Calculated properties

Within PBE+D3(BJ), substitutional Cl on the Se site (Cl_Se) in TiSSe (P3m1) (1-in-9 replacement) (remark: doubtful) is found to have a density of states N(E) averaged over approximately EF ± 0.4 eV of 0.318 states/eV per atom. Within DFT (PBEsol), AuCuAl2(100) surface (P21/m) (12.4 Å thick) is found to have an average nearest-neighbour interatomic distance of 2.502 Å, a separation of the film's two opposite outermost atomic planes of 10.80 Å and a shortest interatomic distance of 2.438 Å. A nanosheet of lead selenide (PbSe) (Cmcm) (2-layer slab) was studied in DFT (PBE), where its ionisation energy equals 4.42 eV. Within SCAN, YAl3P4 (Cm) is found to have an effective mass of electrons of 0.61 m_e. SnSi2Ge3 (Cm) was studied in GFN1-xTB (tight binding), where its G_VRH equals 32.17 GPa, its aggregate Young's modulus Y (VRH) equals 83.90 GPa, its ν (Hill average) equals 0.304 and its Vickers hardness (empirical model) equals 4.858 GPa. Within HSE06@PBE, K2O6BrCl (R3m) is found to have a calculated max. energy gap near EF of 5.922 eV and a calculated ε(lowest unoccupied) − ε(highest occupied) of 5.922 eV. Within LAK, V3Mn3Sn2 (P-6m2) (remark: doubtful) is found to have a density of states N(E) averaged over approximately EF ± 0.4 eV of 0.852 states/eV per atom, a degree of spin polarisation around EF of -3.09 % and a maximum atom-resolved spin moment of 3.074 μ_B. Cs2Mg2Br3I3 (Pm) was studied in HSE06 hybrid DFT, where its calculated max. energy gap near EF equals 4.662 eV and its calculated ε(lowest unoccupied) − ε(highest occupied) equals 4.662 eV. Within MACE-MPA-0 (machine-learned potential), Mg3Se2S (Cmc21) is found to have a bulk modulus K of 48 GPa. Within PW91, substitutional P on the O site (P_O) (4-fold site) in HInO2 (Pmn21) (1-in-16 replacement) is found to have a total spin moment ms of the cell of 1 μ_B and a maximum atom-resolved spin moment of 0.291 μ_B. A nanosheet of SnGeS2Te2 was studied in DFT (PBE), where its density of states N(E) averaged over approximately EF ± 0.4 eV equals 0.312 states/eV per atom. GeSi4C4Sn (Cm) was studied in r2SCAN meta-GGA, where its length of lattice vector a equals 11.24 Å, its length of lattice vector b equals 3.227 Å and its c-axis length equals 8.314 Å. The (001) surface of CrSi (P213) (6.8 Å film) was studied in DFT (PBEsol) (remark: doubtful), where its workfunction equals 4.46 eV. In experiments on CrSi (P213), the work function is 3.47 eV (298 K). Within DFT (PBE), a neutral Al vacancy (site 5 of 5) in GaAl5P6 (P3m1) (36-atom cell, from the pure elements) (remark: doubtful: it includes the strain energy of another functional's geometry) is found to have a ΔEf of 4.88 eV. TlAlBr4 (C2/m) was studied in DFT-LDA, where its calculated minimum direct band gap equals 2.767 eV. Within MS2, a neutral vacant Ba site (Va_Ba) (14-fold site) in Ba5Al5Pb (P-6m2) (33-atom supercell, referenced to the pure elements) (remark: doubtful: it includes the strain energy of another functional's geometry) is found to have a ΔEf of 1.79 eV. Rb2PtC2(11-20) surface (P-3m1) (8.2 Å thick) was studied in DFT (PBEsol), where its calculated bandgap equals 0.52 eV. Substitutional B on the Si site (B_Si) (next to 1 Ge and 3 Si) in SnGeSi (P3m1) (12.5% B doping) was studied in SCAN, where its density of states N(E) averaged over approximately EF ± 0.4 eV equals 0.127 states/eV per atom. A sheet of NiSO (R3m) (1 layer) was studied in PBE+D2 (remark: doubtful), where its electron affinity χ equals 5.19 eV. Within PET-MAD-S 1.6 (machine-learned potential), Y2Re4SiGeC2 (Amm2) is found to have an enthalpy of formation of -0.48 eV/atom. A neutral vacant Si site (Va_Si) in B20 cobalt monosilicide (P213) (supercell of 32 atoms, under silicon-rich conditions) was studied in DFT (PBE) (remark: doubtful), where its ΔEf equals 2.53 eV. Within PBE+D3(BJ), Hf2P3I3 (Pm) is found to have a length of lattice vector a of 5.870 Å, a length of lattice vector b of 3.805 Å, a c-axis length of 9.084 Å, a density of 6.846 g cm⁻³, an average nearest-neighbour interatomic distance of 2.625 Å and an angle between the a and c axes of the conventional cell of 96.85 degrees. Within DFT (PBEsol), magnesium aluminate spinel (Fd-3m) is found to have a mean atomic volume of 9.5 A^3/atom. Experiment gives it a volume of 9.45 Å³/atom (diffraction). Substitutional Cl on the S site (Cl_S) (next to 2 Hf and 1 Ti) in Hf2TiS6 (C2/m) (1-in-18 replacement) was studied in PBE+D3(BJ), where its length of lattice vector a equals 12.97 Å, its length of lattice vector b equals 3.519 Å, its c-axis length equals 8.364 Å, its average distance from the dopant site to its 3 nearest neighbors equals 2.619 Å and its volume change per atom equals 0.527 %.